Computed values

- AlBN2 (space group Pmmn, #59), external pressure of 6 GPa: HSEsol computed band gap 4.4 eV
- Bi3TeSe2 (space group P-3m1, #164): PBE+D3(BJ) formation energy -0.3 eV per atom
- GeBi2SeTe3 (space group R3m, #160): rev-vdW-DF2 (remark: doubtful) density of states within about 0.2 eV of the Fermi level 0.190 states/eV per atom
- NiPd2Co (space group P4/mmm, #123), (110) biaxial strain, ε = +3%: EAM (force field) energy relative to the unstrained cell 18.68 meV/atom, mean in-plane stress, positive in tension 7.456 GPa
- alpha-quartz silicon(IV) oxide (space group P3121, #152): HSE06 computed smallest direct gap 7.806 eV [expt.: SiO2 (P42/mnm): optical gap = 8.75 eV (single crystal, 290 K, optical absorption threshold)]
- Zr2SrBaO6 (space group P4/mmm, #123), +2.25% shear deformation between [100] and [001]: PBE mean electron effective mass 0.48 electron masses
- Sn3GeSSe7, free-standing 2D crystal: PBE+D3(BJ) hole mass (harmonic mean over directions) 0.337 m_e
- CdSnO2 (space group P21/m), at 3 GPa: HSE06@PBE computed band gap 0.9 eV